Simulation summary

formula	space group	theory	enthalpy of formation [eV/atom]	experiment
orthorhombic La$_{2}$HfO$_{4}$	Pmm2, no. 25	DFT-r2SCAN	-3.40	-
tetragonal Ni$_{5}$Pd$_{2}$Cu	P4/mmm, no. 123	DFT-PBEsol	0.02	-
monoclinic MnHfN	P2$_{1}$/m, no. 11	DFT-r2SCAN	-1.22	-
triclinic BaGa$_{2}$GeTe$_{5}$	P-1, no. 2	DFT-r2SCAN	-0.71	-
monoclinic Na$_{3}$LaBi$_{2}$Se$_{6}$	C2/m, no. 12	r2SCAN+rVV10	-1.24	-
monoclinic ordered FeGa$_{1.5}$Al$_{2.5}$	Cm, no. 8	DFT-r2SCAN	-0.12	-
orthorhombic silicon monotelluride (SiTe)	Cmc2$_{1}$, no. 36	r2SCAN+rVV10	-0.02	-
monoclinic Al$_{2}$NbVTe$_{6}$	C2/c, no. 15	r2SCAN+rVV10	-0.46	-
MgZnS2	Pnma	DFT-r2SCAN	-1.18	-
tetragonal KFeTe$_{2}$	I-42d, no. 122	r2SCAN+rVV10	-0.52	-
monoclinic RuPd$_{3}$P$_{5}$	P2$_{1}$/c, no. 14	r2SCAN+rVV10	-0.42	-
monoclinic Bi$_{2}$IrSe$_{5}$	P2/m, no. 10	r2SCAN+rVV10	-0.33	-
orthorhombic Fe$_{2}$OSe$_{2}$	Imm2, no. 44	DFT-r2SCAN	-0.68	-
orthorhombic divanadium pentoxide (V$_{2}$O$_{5}$)	Pnma, no. 62	r2SCAN+rVV10	-2.50	V2O5 (Pmmn): formation enthalpy -370.6 kcal/mol (298.15 K)
monoclinic Ba$_{5}$GeN$_{2}$	P2$_{1}$/m, no. 11	r2SCAN+rVV10	-0.63	-
hexagonal SrPtZn$_{4}$	P-6m2, no. 187	DFT-r2SCAN	-0.44	-
triclinic BiMoS$_{3}$	P1, no. 1	r2SCAN+rVV10	-0.67	-
orthorhombic ordered Sn$_{0.75}$Ge$_{0.25}$	Pmma, no. 51	DFT-r2SCAN	0.04	-
orthorhombic Bi$_{2}$Ge$_{2}$S$_{5}$	Pnma, no. 62	r2SCAN+rVV10	-0.33	-
cubic Ti$_{3}$Fe$_{4}$Ge	Im-3m, no. 229	DFT-r2SCAN	-0.22	-
triclinic Bi$_{4}$O$_{2}$(SO$_{4}$)S$_{3}$	P-1, no. 2	r2SCAN+rVV10	-1.08	-
tetragonal Co$_{5}$Pd$_{3}$	P4/mmm, no. 123	DFT-r2SCAN	0.00	-
monoclinic Cs$_{5}$Ca$_{10}$Br$_{2}$Cl$_{2}$F$_{21}$	C2, no. 5	DFT-r2SCAN	-3.71	-
CuTiTeO5	P-1	r2SCAN+rVV10	-1.83	-
hexagonal SnMo$_{3}$SiN$_{5}$	P-62m, no. 189	r2SCAN+rVV10	-0.41	-
Co4Ni2Cu11	R-3m	DFT-r2SCAN	0.04	-
ZrMo2O6	P-31m	DFT-r2SCAN	-2.50	-
tetragonal InSbO$_{3}$	P4$_{1}$, no. 76	r2SCAN+rVV10	-1.64	-
ZrNiSi	F-43m	DFT-r2SCAN	-0.88	-
α-NiMoO4	C2/m	r2SCAN+U	-1.74	formation enthalpy -251.3 kcal/mol, or -1.816 eV/atom (298 K)
triclinic dimagnesium titanate (Mg$_{2}$TiO$_{4}$)	P1, no. 1	DFT-r2SCAN	-3.07	Mg2TiO4 (alloy, Fd-3m): formation enthalpy -2163 kJ/mol (298 K, quoted from thermochemical tables)
rhombohedral HfNbFe$_{3}$Ru	R3m, no. 160	DFT-PBEsol	-0.24	-